{"compound": "tetragonal PbSeO4 (lead(II) selenate)", "space_group": "No. 88", "method": "HSE06", "theoretical minimum direct band gap [eV]": 4.67, "experiment": "PbSeO4 (P21/c): band gap 4.3 eV (powder, diffuse reflectance)"}